Simulation summary

According to r²SCAN, ordered Hg<sub>0.5</sub>Zn<sub>0.5</sub>S<sub>0.5</sub>Se<sub>0.5</sub> (space group Pmm2, no. 25) has a V/N of 24.2 Å^3/atom.
Experimentally, MgPd (Pm-3m) has a = 3.12 Å (diffraction). According to GGA-PBEsol, CsCl-type MgPd (space group Pm-3m, no. 221) has a theoretical density of 6.994 g/cc, a mean nearest-neighbor separation of 2.722 Å, a lattice parameter a of 3.143 Å and an average nearest-neighbor distance at the 8-coordinate Pd site of 2.722 Å.
According to PET-OMat-S (machine-learned potential), wurtzite SiC (wurtzite starting geometry) has a structural energy difference relative to the P3m1 form of 6.46 meV/atom.
At the PBE+U level, Eu2Sc2Pt7Si2 (space group Pbam) shows a lattice parameter a of 6.786 Å, a b of 16.67 Å and a unit-cell parameter c of 4.178 Å.
According to HSE06@PBE, RbCa4AsO3 (space group P-6m2) (+0.8% uniaxial strain along [0001]) has a theoretical E<sub>g</sub> of 2.02 eV.
At the GFN1-xTB (tight binding) level, SbGa<sub>2</sub>AlP<sub>4</sub> (space group P-4m2, no. 115) shows a V/N of 23.4 Å^3/atom.
At the HSE06@PBE level, Pb<sub>2</sub>ZnS<sub>2</sub>Se (space group Cm, no. 8) shows a theoretical E<sub>g</sub> of 1.21 eV.
At the HSE06@PBE level, Sn2AlTaO6 (space group P4/mmm) shows a theoretical E<sub>g</sub> of 2.22 eV.
At the MACE-MPA-0 (machine-learned potential) level, MgCdZnS3 (space group P3m1) shows a second-order elastic constant C<sub>44</sub> of 16.19 GPa, a ν (Hill average) of 0.341, an isotropic aggregate V<sub>P</sub> of 4.847 km s⁻¹, a speed of sound (shear waves, polycrystal) of 2.381 km s⁻¹ and a θ<sub>D</sub>^el of 279.1 K.
Experimentally, MgSiO3 (Pbca) has a volume of 10.43 Å³/atom (diffraction). At the rSCAN level, MgSiO3 (space group R3c) shows a V/N of 8.3 Å^3/atom.
According to LDA, InLi<sub>3</sub>O<sub>2</sub> (space group Cmce, no. 64) has a near-Fermi-level density of states (DOS, window half-width ≈ 0.4 eV) of 0.346 states/eV per atom.
According to GGA-PBE, trirutile Cr<sub>2</sub>TeO<sub>6</sub> (remark: not the ground state) has a total magnetic moment per atom of 0.66 μB per atom.
At the GGA-PBEsol level, Na<sub>6</sub>AsPO<sub>8</sub> (space group P23, no. 195) (pressurized to 7.5 GPa) (remark: doubtful) shows an orientationally averaged effective hole mass (harmonic average) of 3.866 m₀.
According to mBJ, ordered Ba<sub>1.5</sub>Sr<sub>0.5</sub>ZrO<sub>4</sub> (space group Amm2, no. 38) (remark: doubtful) has an orientationally averaged effective hole mass (harmonic average) of 2.056 m₀.
At the GGA-PBEsol level, ordered In<sub>0.25</sub>Al<sub>0.75</sub>N (space group P3m1, no. 156) (under biaxial strain of -0.5% in the (0001) plane) shows an elastic strain energy of 0.730 meV/atom and an average in-plane stress (tensile positive) of -1.887 GPa.
According to GGA-PBEsol, CrMoN<sub>2</sub> (space group P6<sub>3</sub>/mmc, no. 194) (under biaxial strain of +3.6% in the (0001) plane) has a lattice strain Δd/d<sub>0</sub> of the (0001) planes of -1.847 %.
According to GGA-PBEsol, ScIn<sub>3</sub>O<sub>6</sub> (space group R3, no. 146) ((0001) plane strained biaxially by +1.6%, remaining dimensions unchanged) has a theoretical E<sub>g</sub> of 1.76 eV.
According to LDA, ordered In<sub>0.5</sub>Al<sub>0.5</sub>N (space group P3m1, no. 156) has a V/N of 12.7 Å^3/atom.
In the lab, unstrained SrSb2O6 (P-31m) shows a volume of 14.35 Å³/atom (294 K, diffraction). According to GGA-PBE, rosiaite-type SrSb<sub>2</sub>O<sub>6</sub> (under biaxial strain of -2.4% in the (0001) plane) has a V/N of 14.7 Å^3/atom.
At the optB88-vdW level, Ag2ClBr (space group P3m1) shows a formation energy of -0.57 eV atom⁻¹.
At the PET-OMAD-S+D3(BJ) (machine-learned potential) level, chalcopyrite AgGaS2 (space group I-42d) (+1% biaxial strain in the (001) plane) shows an elastic strain energy of 0.833 meV/atom and an average in-plane stress (tensile positive) of 0.606 GPa.
According to r²SCAN, Ga<sub>2</sub>AlN<sub>3</sub> (space group Immm, no. 71) (+1% [001] uniaxial strain, lateral dimensions fixed) has an orientationally averaged effective hole mass (harmonic average) of 0.596 m₀, an elastic strain energy of 1.500 meV/atom and a σ (uniaxial, tension positive) of 5.371 GPa.
At the r²SCAN level, B2AlAs3 (space group Imm2) shows a V/N of 16.5 Å^3/atom.
According to optB86b-vdW, Hf2CN (space group Pmmm) (remark: doubtful: it includes the strain energy of another functional's geometry) has a relative energy vs. Pm ordering of -5.749 meV/atom.